{"formula": "VInSe₄", "sg": "P2₁/c, No. 14", "case": "spins antiparallel between neighbouring (001) planes", "xc": "PBE", "remark": "doubtful: it includes the strain energy of another functional's geometry", "relative energy vs. FM start [meV per V atom]": 86.36}
{"formula": "Ni₂Fe₃", "sg": "P4/mmm, No. 123", "xc": "WC", "total magnetic moment per atom [Bohr magnetons per atom]": 1.78, "measured": "Fe0.6Ni0.4 (alloy, Fm-3m): saturation moment per atom = 1.673 μB (5 K, SQUID magnetometry)"}
{"formula": "PbSn₂Si₅", "sg": "Pm, No. 6", "case": "lattice parameters set to Sn₂GeSi₅ values", "xc": "PBE", "average nearest-neighbor distance [angstrom]": 2.409, "average distance from the Pb site to its 4 nearest neighbors [angstrom]": 2.648}
{"formula": "IrAg2NiAl4", "sg": "Pmm2", "xc": "r2SCAN", "remark": "doubtful: it includes the strain energy of another functional's geometry", "E_f [eV/atom]": -0.42}
{"formula": "Ge₂ZrHfO₆", "sg": "P4/mmm, No. 123", "xc": "SevenNet-l3i5 (machine-learned potential)", "E_f [eV/atom]": -2.03}
{"formula": "YLa₅O₉", "sg": "P3m1, No. 156", "case": "biaxially strained by -0.75% in the (112̄0) plane", "xc": "PBE", "average volume per atom [A^3/atom]": 16.1}
{"formula": "NbHfCN", "sg": "R3m, No. 160", "xc": "revTPSS", "calculated E_gap [eV]": 0.00}
{"formula": "pretulite (scandium phosphate)", "case": "-1.5% strain applied along the [110] axis", "xc": "r2SCAN", "direction-averaged hole mass m_h (harmonic mean) [m_0]": 2.401}
{"formula": "MgO", "sg": "Fm-3m", "case": "+4.5% biaxial strain in the (111) plane", "xc": "PBEsol", "remark": "without LO-TO splitting", "ω_max(Γ) [cm⁻¹]": 324, "measured": "unstrained MgO (rocksalt, Fm-3m): highest zone-centre phonon = 396 cm⁻¹ (single crystal, 300 K, infrared spectroscopic ellipsometry)"}
{"formula": "Hf₄P₂Se₃OCl₂", "case": "freestanding sheet", "xc": "r2SCAN", "remark": "doubtful", "E_vac − E_VBM [eV]": 5.39}
{"formula": "HfZrN", "sg": "Pmn21", "xc": "PBEsol", "average volume per atom [A^3/atom]": 15.4}
{"formula": "SnPb₂GeF₈", "sg": "P4mm, No. 99", "xc": "r²SCAN+rVV10", "crystallographic density D_x [g/cm3]": 6.969, "average nearest-neighbor distance [angstrom]": 2.224, "a-axis length [angstrom]": 4.200, "lattice parameter c [angstrom]": 10.23, "average distance from the Pb site to its 4 nearest neighbors [angstrom]": 2.500}
{"formula": "CoFe2Ni", "sg": "Cmmm", "xc": "revPBE", "total magnetic moment per atom [Bohr magnetons per atom]": 1.85}
{"formula": "PbZrSr₂O₆", "sg": "P4mm, No. 99", "xc": "GW (G₀W₀@PBEsol)", "calculated E_gap [eV]": 1.61}
{"formula": "TiMo", "sg": "Cmmm", "xc": "rVV10", "average DOS within approximately ±0.2 eV of the Fermi level [states/eV per atom]": 1.265, "average electron speed at the Fermi level [10⁵ m/s]": 4.267}
{"formula": "AlCa₃N₃", "sg": "P4/mmm, No. 123", "xc": "MACE-MPA-0 (machine-learned potential)", "average volume per atom [A^3/atom]": 16.5}
{"formula": "Cd₃PBi", "sg": "Cmme, No. 67", "xc": "PET-OMAD-S (machine-learned potential)", "compression modulus [GPa]": 46}
{"formula": "CdSnO3", "sg": "C2/m", "case": "-3.6% biaxial strain in the (001) plane, other dimensions held", "xc": "PBEsol", "average nearest-neighbor distance [angstrom]": 2.027, "shortest O nearest-neighbour distance [angstrom]": 1.940, "distance from O to its farthest first-shell neighbor [angstrom]": 2.158}
{"formula": "ZnCd₂SeTe₂", "sg": "Imm2, No. 44", "xc": "PBE", "direction-averaged hole mass m_h (harmonic mean) [m_0]": 0.133}
{"formula": "zirconium disulfide", "case": "freestanding sheet", "xc": "PBEsol", "E_vac − E_VBM [eV]": 6.37}
{"formula": "rutile titanium dioxide", "case": "+2% strain applied along the [001] axis", "xc": "r2SCAN", "calculated E_gap [eV]": 2.13, "measured": "unstrained TiO2 (rutile, P42/mnm): band gap = 3.1 eV (bulk)"}
{"formula": "Sr2NbZrS2O4", "sg": "I4/m", "xc": "AM05", "calculated E_gap [eV]": 0.00}
{"formula": "TaTiC₂", "sg": "P2/m, No. 10", "xc": "TPSS", "average DOS within approximately ±0.4 eV of the Fermi level [states/eV per atom]": 0.289}
{"formula": "GeAl", "sg": "Cmmm, No. 65", "xc": "rev-vdW-DF2", "average DOS within approximately ±0.2 eV of the Fermi level [states/eV per atom]": 0.435, "average electron speed at the Fermi level [10⁵ m/s]": 13.87}
{"formula": "antiperovskite Co3SnC", "sg": "Pm-3m", "xc": "PBEsol", "average volume per atom [A^3/atom]": 10.9}
{"formula": "Sn₃Ge₃Si₂", "sg": "P3m1, No. 156", "xc": "PBE", "frequency of the lowest Γ-point optical mode (negative values denote imaginary frequencies) [cm⁻¹]": 33.18}
{"formula": "Li2SbTaO6", "sg": "R3", "xc": "PBEsol", "remark": "doubtful: it includes the strain energy of another functional's geometry", "E_f [eV/atom]": -2.18}
{"formula": "MoNbN2", "sg": "P-6m2", "xc": "LDA", "remark": "doubtful: it includes the strain energy of another functional's geometry", "E_f [eV/atom]": -1.03}
{"formula": "Al₅Cu₆", "sg": "C2/c, No. 15", "case": "under biaxial strain of +3% in the (001) plane, other dimensions fixed", "xc": "LDA", "average DOS within approximately ±0.4 eV of the Fermi level [states/eV per atom]": 0.347}
{"formula": "Sn₂LaNaS₆", "sg": "P4/mmm, No. 123", "xc": "PET-OMat-S (machine-learned potential)", "E_f [eV/atom]": -0.75}
{"formula": "L10 PtNi", "sg": "P4/mmm, No. 123", "xc": "SevenNet-0 (machine-learned potential)", "compression modulus [GPa]": 238}
{"formula": "Nb₂TaLi₃O₉", "sg": "Cm, No. 8", "xc": "PBE", "remark": "doubtful: it includes the strain energy of another functional's geometry", "E_f [eV/atom]": -2.54}